With HSE06, we obtain for Lu4Zr3O12 (P-1) a computed smallest direct gap of 5.96 eV and a bandgap calculated with spin–orbit coupling (SOC) of 5.82 eV. Calculations on ordered ZnTe0.5S0.5 (I-42d) with HSE06 yield a computed smallest direct gap of 2.50 eV. With HSE06, we obtain for NaPF6 (Fm-3m) a computed smallest direct gap of 9.80 eV. With HSE06, we obtain for Ba3AlS4Cl (Pnma) a computed smallest direct gap of 4.35 eV. With HSE06, we obtain for K2SnAs2Se6 (P-3) a computed smallest direct gap of 1.65 eV. With HSE06, we obtain for Sr3VO6 (Cm) a computed smallest direct gap of 2.51 eV, a mass density of 4.05 g/cm³ and an energy relative to the most stable decomposition products of 75 meV atom⁻¹. Calculations on K2NiF4-type Ba2SnO4 with HSE06 yield a computed smallest direct gap of 4.72 eV. With HSE06, we obtain for ScIn(BO3)2 (R-3) a computed smallest direct gap of 6.29 eV. With HSE06+D3, we obtain for CuBe2GaTe4 (I-42m) a computed smallest direct gap of 2.35 eV, a bandgap calculated with spin–orbit coupling (SOC) of 1.26 eV, a mass density of 5.80 g/cm³ and an energy relative to the most stable decomposition products of 19 meV atom⁻¹. As measured, As (black arsenic, Cmce) has a band gap of 0.3 eV (direct, bulk). With HSE06, we obtain for As (I-43m) a computed smallest direct gap of 2.80 eV. Calculations on BaB2S4 (Cc) with HSE06 yield a computed smallest direct gap of 3.69 eV. With HSE06, we obtain for KAlTe2 (I4/mcm) a computed smallest direct gap of 2.54 eV. With HSE06, we obtain for Be4Te3Se (P-4m2) a computed smallest direct gap of 2.60 eV and a bandgap calculated with spin–orbit coupling (SOC) of 2.30 eV. With HSE06, we obtain for OsAsP (P2/m) a computed smallest direct gap of 1.60 eV and a bandgap calculated with spin–orbit coupling (SOC) of 1.22 eV. Calculations on Ag3Hf2F14 (C2/m) with HSE06 yield a computed smallest direct gap of 2.79 eV. When LiGaTe2 (I-42d) is measured, the band gap is 2.31 eV (chalcopyrite). With HSE06, we obtain for chalcopyrite LiGaTe2 a computed smallest direct gap of 2.58 eV and a bandgap calculated with spin–orbit coupling (SOC) of 2.22 eV. With HSE06, we obtain for ordered Mg0.5Hg0.5Te (P-4m2) a computed smallest direct gap of 1.41 eV. In experiments on GeAs (monoclinic layered, C2/m), the band gap is 0.8 eV (single crystal, 77 K, scanning tunnelling spectroscopy). Calculations on GeAs (R3m) with HSE06 yield a computed smallest direct gap of 1.16 eV. Calculations on Tl2S3 (Cmc21) with HSE06 yield a computed smallest direct gap of 1.32 eV. Calculations on SbI (C2/m) with HSE06 yield a computed smallest direct gap of 1.49 eV. With HSE06, we obtain for Zn2SiO5 (Imm2) a computed smallest direct gap of 4.51 eV. With HSE06, we obtain for RbBiSe2 (R-3m) a computed smallest direct gap of 2.12 eV and a bandgap calculated with spin–orbit coupling (SOC) of 1.15 eV. With HSE06, we obtain for Al2SiTe (I-42d) a computed smallest direct gap of 1.59 eV and a bandgap calculated with spin–orbit coupling (SOC) of 1.47 eV. Calculations on (N2H6)(AsF3)F2 (Pnn2) with HSE06 yield a computed smallest direct gap of 7.26 eV.